perturbation theory (r2SCAN) gives monoclinic AlCdCuTe3 [Cm, monoclinic] an ε∞ used in AMSET of 8.4.

r2SCAN+U predicts that Ca3Fe2Zr2SiO12 [I41/acd] has a largest site-resolved magnetic moment of 3.78 Bohr magnetons, a saturation magnetization of 0.00 T and an energy of the lowest non-ferromagnetic order relative to the ferromagnetic state of -14 meV per magnetic atom.

r²SCAN predicts that orthorhombic SnRe5Ti6 [Immm, orthorhombic] has a modulus of rigidity of 82 GPa and an elastic modulus (E) of 218 GPa.

r2SCAN, for the best-conducting or the mean polarisation predicts that monoclinic Au5Ca4Ge3 [Cm, monoclinic] (remark: above a zero of ε1 at 0.73 eV that is too damped to count) has a lowest plasmon energy (best-conducting or mean polarization) of 12.40 eV.

r²SCAN predicts that hexagonal In2TeSe [P-6m2, hexagonal] has a total magnetic moment per atom of 0.00 Bohr magnetons per atom.

r²SCAN predicts that La3AlO6 [Cmc21] has an E_form of -3.63 eV atom⁻¹.

Boltzmann equation in r2SCAN+rVV10 gives hexagonal Ba3BO3P [P63/mmc, hexagonal] a wave-like tunneling fraction of the lattice thermal conductivity at 300 K from the Boltzmann transport equation with r2SCAN of 7.26 %, a κph anisotropy ratio (max/min, 300 K, r2SCAN-BTE) of 1.26, a r2SCAN BTE phonon thermal conductivity κph in the direction of poorest heat conduction at 300 K of 1.71 W m⁻¹ K⁻¹, a r2SCAN Boltzmann-equation mean phonon linewidth relative to frequency at 300 K of 3.49 % and an isotropically averaged lattice contribution to the thermal conductivity at 300 K (vdW-corrected r2SCAN) of 2 W m⁻¹ K⁻¹.

r2SCAN+rVV10 gives tetragonal Ga2HgGeAs4(102) [I-42m, tetragonal] an ionisation energy of 5.10 eV.

HSE gives monoclinic RbSO2F [P21/m, monoclinic] a calculated smallest direct band-gap energy Eg,dir of 5.72 eV.

r²SCAN gives monoclinic TaNdO4 [P2/c, monoclinic] an E_form of -3.50 eV atom⁻¹.

r²SCAN gives orthorhombic NbTaB2 [Amm2, orthorhombic] an E_form of -0.87 eV atom⁻¹.

r2SCAN+U predicts that trigonal Ta2Ni4O9(10-11) [P-3c1, trigonal] has a surface energy γ of 1.27 J m⁻².

r²SCAN predicts that DyCo3Si2 [Imma] has a ρ(300 K) for 8 nm × 8 nm wire (r2SCAN, SOC-corrected where applicable) of 19.3 μΩ cm, a τ_Drude (300 K, r2SCAN, SOC-corrected where applicable) of 32.3 fs, a ρph(77 K) from Ziman's formula (r2SCAN, with any SOC correction) of 2.64 μΩ cm, a bare plasma frequency from the r2SCAN functional, after any correction for spin-orbit effects of 2.69 eV, a (1/ρ)(dρ/dT) of the phonon-limited resistivity at 300 K in r2SCAN with any SOC correction of 0.391 % per K and a ρ_max/ρ_min over directions (r2SCAN, SOC-corrected where applicable) of 4.19.

r2SCAN+rVV10 gives orthorhombic GaSr2(001) [Pnma, orthorhombic] a surface energy γ of 0.62 J m⁻².

r²SCAN gives hexagonal K3Se2S [P-62m, hexagonal] a m*e along the lightest axis of 0.15 m₀, a largest principal value of the conduction-band effective mass tensor of 2.82 m₀, an energy separation to the next conduction band at the CBM of 0.32 eV, a minimum energy separation to the next conduction band for states near the CBM of 0.18 eV, a magnitude of the exchange splitting of the conduction band edge of 0.00 eV and a smallest principal effective mass of holes of 1.01 m₀.

r²SCAN predicts that rhombohedral CaGeB2O6 [R-3, rhombohedral] has a LTC in the direction of easiest heat flow at 300 K from the phonon Boltzmann equation at the r2SCAN level of 15.45 W m⁻¹ K⁻¹.

the Boltzmann equation for a metal (r2SCAN, scaled by Ziman's formula, with PBEsol's spin-orbit correction) predicts that rhombohedral Pd2Te3 [R-3m, rhombohedral] has a ρph(77 K) from Ziman's formula (r2SCAN, with any SOC correction) of 6.47 μΩ cm.

r²SCAN predicts that rhombohedral Ni8MnMg3(10-14) [R3m, rhombohedral] has a surface energy γ of 1.87 J m⁻².

r²SCAN gives orthorhombic WTi3N6(110) [Cmc21, orthorhombic] an ionisation energy of 5.97 eV.

r2SCAN+rVV10 gives monoclinic Ga2InSb3(11-1) [Cc, monoclinic] a surface energy γ of 0.69 J m⁻².

r2SCAN+rVV10 gives hexagonal GaAuMg [P-62m, hexagonal] a bulk modulus of 91 GPa.

r²SCAN predicts that AlB2-type HfB2 [P6/mmm, hexagonal] has a volume of 9.9 Å³ per atom. Experimentally, it has a volume of 9.90 Å³/atom (diffraction).

r²SCAN gives orthorhombic Zn2Ag2La3Si4(017) [Immm, orthorhombic] a surface energy γ of 1.12 J m⁻².

r²SCAN predicts that tetragonal Ga2GeS [I-42d, tetragonal] has an E_form of -0.38 eV atom⁻¹.

Boltzmann equation in r2SCAN predicts that β-Sr2SiO4 has a wave-like tunneling fraction of the lattice thermal conductivity at 300 K calculated with r2SCAN of 23.34 %, a κph anisotropy ratio (max/min, 300 K, r2SCAN-BTE) of 1.57, a r2SCAN BTE phonon thermal conductivity κph in the direction of poorest heat conduction at 300 K of 1.50 W m⁻¹ K⁻¹, a mean phonon Γ/ω (r2SCAN, 300 K) of 3.3 % and a lattice thermal conductivity (κxx + κyy + κzz)/3 at 300 K (r2SCAN, BTE) of 1.85 W m⁻¹ K⁻¹.

r2SCAN+rVV10 predicts that trigonal Cd5TeSe4(11-20) [P3m1, trigonal] has an ionisation energy of 5.74 eV.

r²SCAN predicts that orthorhombic WBi2O6 [Pca21, orthorhombic] has an ion-clamped dielectric constant (r²SCAN) of 5.68.

r2SCANh gives orthorhombic GaSb3O6 [Cmc21, orthorhombic] a calculated smallest direct band-gap energy Eg,dir of 4.13 eV, a calculated fundamental gap including spin–orbit effects of 4.03 eV, a density of 5.51 g/cm³ and an energy relative to competing phases of 155 meV atom⁻¹.

r2SCAN+rVV10 gives cubic BiIn4Sb3 [P-43m, cubic] a total magnetic moment per atom of 0.00 Bohr magnetons per atom.

r2SCAN+rVV10 predicts that rhombohedral Ge3Te4 [R-3m, rhombohedral] has a thermal-conductivity-weighted median phonon mean free path at 300 K from r2SCAN BTE calculations of 10.6 nm and a four-phonon (4ph) share of scattering among the phonons responsible for heat transport at 300 K from the Peierls–Boltzmann equation in r2SCAN of 9.6 %.

r²SCAN predicts that cubic SnNi4Sc(311) [F-43m, cubic] (no spin) has a surface energy γ of 1.83 J m⁻².

r²SCAN predicts that SrPd2Ag3 [P6/mmm] has an E_form of -0.34 eV atom⁻¹.